First-principles data

ordered Mg0.5Zn0.5S0.5Se0.5 (space group #186), under 2 GPa by DFT-r2SCAN -> unit-cell edge length a 3.976 Å, lattice parameter c 12.88 Å, mass density 3.780 g/cm^3, mean nearest-neighbour distance 2.372 Å, d_min(S–first shell) 2.318 Å, distance from sulfur to the furthest atom in its first coordination sphere 2.411 Å
stannite Ag2CdSnSe4 by DFT-r2SCAN -> unit-cell edge length a 6.009 Å, lattice parameter c 12.42 Å, mass density 5.647 g/cm^3, mean nearest-neighbour distance 2.598 Å; vs measured: Ag2CdSnSe4 (orthorhombic, Cmc21): density = 5.821 g/cm³ (calculated from X-ray lattice parameters)
Br1 H1 O1 Rb2 (space group #11) by DFT-r2SCAN -> unit-cell edge length a 6.961 Å, cell parameter along the b axis 4.474 Å, lattice parameter c 8.926 Å, mass density 3.369 g/cm^3, mean nearest-neighbour distance 2.142 Å, lattice angle β of the conventional cell 108.2 °; vs measured: a = 6.918, b = 4.483, c = 8.85 Å (single crystal, single-crystal X-ray diffraction, on the paper's own axes)
trigonal Se, biaxially strained by -2% in the (0001) plane by r²SCAN+D3(BJ) -> unit-cell edge length a 4.230 Å, mass density 5.008 g/cm^3, strain perpendicular to the (0001) plane 0.948 %; vs measured: unstrained Se (hexagonal (metallic), P3121): density = 4.79 g/cm³; unstrained Se (hexagonal, P3121): a = 4.35, c = 4.95 Å (X-ray diffraction)
As1 Ir2 Sb1 Se2 (space group #4) by DFT-r2SCAN -> unit-cell edge length a 6.106 Å, cell parameter along the b axis 6.106 Å, lattice parameter c 6.114 Å, mass density 10.77 g/cm^3, mean nearest-neighbour distance 2.507 Å, lattice angle β of the conventional cell 91.23 °
O6 Sn1 Sr1 Te1 (space group #149) by DFT-r2SCAN -> unit-cell edge length a 5.319 Å, lattice parameter c 5.366 Å, mass density 5.430 g/cm^3, mean nearest-neighbour distance 2.020 Å
Ni1 Sc1 (space group #221) by DFT-PBEsol -> unit-cell edge length a 3.124 Å, mass density 5.646 g/cm^3, mean nearest-neighbour distance 2.705 Å; vs measured: a = 3.171 Å (CsCl type)
Be2 Cd1 S5 Zn2 (space group #160) by DFT-r2SCAN -> unit-cell edge length a 3.716 Å, lattice parameter c 46.43 Å, mass density 3.781 g/cm^3, mean nearest-neighbour distance 2.216 Å, d_min(Be–first shell) 2.074 Å, distance from beryllium to the furthest atom in its first coordination sphere 2.237 Å